Computed values

- CdMn3O4 in Pmmm: r2SCAN+rVV10 (remark: not the ground state; doubtful: it includes the strain energy of another functional's geometry) energy of formation -1.8 eV per atom
- huntite-type Al3YB4O12, pressurized to 4 GPa: HSE12s theoretical smallest direct gap 7.901 eV [lab value: Al3YB4O12 (R32) at ambient pressure: optical gap = 7.29 eV (vacuum-ultraviolet transmission cutoff)]
- Ba2SrSn2O7 in I4/mmm: MS2 theoretical band gap 2.5 eV
- GaAl5Ag12 in P-62m: HSE06 theoretical band gap 0.0 eV
- AlMg4Se5 in I4/mmm: r²SCAN theoretical band gap 0.0 eV
- Tl2PtF6 in P-3m1: BEEF-vdW bulk modulus 18 GPa
- CoCaGe in P4/nmm: r²SCAN density of states within about 0.2 eV of the Fermi level 0.666 states/eV per atom
- Nb2CSe2 in P-3m1: HSE06+D3(BJ) volume 16 Å³ per atom
- Pt5MnSb in P4/mmm: PBEsol density of states within about 0.2 eV of the Fermi level 0.468 states/eV per atom, spin polarisation near the Fermi level 40.02 %, largest spin moment on one atom 3.770 μB, magnetocrystalline anisotropy (positive for an easy axis) -0.080 meV/atom, magnetocrystalline anisotropy per volume (positive for an easy axis) -0.782 MJ/m³, orbital moment of the most magnetic element 0.041 μB
- GaZnRhIr in F-43m: PBEsol (remark: without LO-TO splitting) top optical phonon 224 cm⁻¹
- Al6Co6Ti in Immm, -2% (001) biaxial strain: EAM (force field) (remark: doubtful: it relaxed to a cell whose proportions differ from the given one's by over 8%) volume 14 Å³ per atom
- ordered Zr0.5Ti0.5O2 in P-421m, [001] axis strained by +2%, remaining dimensions unchanged: HSE06 theoretical smallest direct gap 3.958 eV, hole mass (harmonic mean over directions) 2.066 m_e [lab value: unstrained Zr0.5Ti0.5O2 (alloy, Pbcn): band gap = 3.65 eV (diffuse reflectance at room temperature)]
- Pd4MnSc5 in P4/mmm, ferromagnetic: WC (remark: doubtful: it includes the strain energy of another functional's geometry) energy of formation -0.7 eV per atom
- Ga2Ta2Fe in P4/mbm: r²SCAN net moment 0.5 μB per atom
- HgI in I4/mmm, pressurized to 1 GPa: LDA (VWN) theoretical smallest direct gap 1.768 eV
- In2Rh4HfSi in P4/mmm: HSE06 lowest optical phonon at the zone centre (negative if imaginary) 87.47 cm⁻¹
- C12H10CuN12 in P-1: r2SCAN+D3(BJ) net moment 0.0 μB per atom
- AlB4N5 in Imm2: MACE-MPA-0 (machine-learned potential) energy of formation -1.1 eV per atom
- ordered Sc0.375Ga0.125Al0.5N in Cm, under biaxial strain of +2% in the (010) plane, other dimensions fixed: PBEsol energy relative to the unstrained cell 10.51 meV/atom, mean in-plane stress, positive in tension 7.119 GPa
- NiCrF6 in R-3, -3% (0001) biaxial strain: LDA+U net moment 0.0 μB per atom
- C6H12N3OP in R3m: HSE12s mean electron mass 1.02 electron masses
- Al4BAs5 in I-4m2, with the lattice vectors of Al4BP5: r²SCAN hole mass (harmonic mean over directions) 0.292 m_e
- NiK2Br4 in I4/mmm: r²SCAN largest spin moment on one atom 1.613 μB
- ordered AlP0.125As0.625Sb0.25 in R3m, +1% (11-20) biaxial strain: r²SCAN hole mass (harmonic mean over directions) 0.286 m_e, energy relative to the unstrained cell 2.261 meV/atom, mean in-plane stress, positive in tension 1.495 GPa
- AlAuPdHf in F-43m: HISS volume 17 Å³ per atom
- C10H24Cu2N4O8 in P-1, pressurized to 4 GPa: MVS (remark: not the ground state; doubtful) mean electron mass 2.72 electron masses
- HfSTe in F-43m: PBEsol volume 27 Å³ per atom
- M'-YTaO4 in P2/c: LAK theoretical band gap 4.7 eV [lab value: band gap = 5.1 eV (powder, absorption edge and luminescence excitation)]
- InGaCuPt in F-43m: mBEEF volume 16 Å³ per atom
- PdFeAs in P4/nmm: PBEsol (remark: without LO-TO splitting) top optical phonon 314 cm⁻¹
- ordered Li4Sn0.5Si0.5O4 in Amm2: HSE06 volume 10 Å³ per atom
- La2SrSe2F4 in I4/mmm, with the lattice vectors of SrLa2S2F4: HSEsol theoretical smallest direct gap 1.957 eV